Ta3Hg intermetallic (space group Pm-3n, No. 223)
functional: DFT (r2SCAN)
remark: without LO-TO splitting
highest zone-center phonon frequency: 211 cm⁻¹

Br1 Cl1 H2 Na4 O2 (space group Pm, No. 6), -2% uniaxial deformation along [010]
functional: hybrid DFT (HSE06)
calculated band gap: 4.76 eV

Ti2Ga (space group I4/mmm)
functional: PET-OMAD-S (machine-learned potential)
volume: 15.8 Å³ per atom
lab value: Ti2Ga (P63/mmc): volume 16.15 Å³/atom (diffraction)

LuRhF6 (space group R-3)
functional: BLYP
lowest optical phonon at the zone centre (negative if imaginary): 105.7 cm⁻¹

ScCd3AlO6 (scandium cadmium aluminum oxide) (space group R3m, No. 160), pressure: 16 GPa
functional: MACE-MPA-0 (machine-learned potential)
remark: without LO-TO splitting
highest zone-center phonon frequency: 710 cm⁻¹

SnAs (tin arsenide) (space group P6_3/mmc, No. 194)
functional: hybrid DFT (HSE06)
density of states within about 0.2 eV of the Fermi level: 0.203 states/eV per atom

YScGa2N4 (yttrium scandium gallium nitride) (space group P4mm, No. 99)
functional: LC-ωPBE
remark: without LO-TO splitting
highest zone-center phonon frequency: 864 cm⁻¹

HfTiNi3W intermetallic (space group R3m, No. 160)
functional: MS1
formation energy: -0.23 eV per atom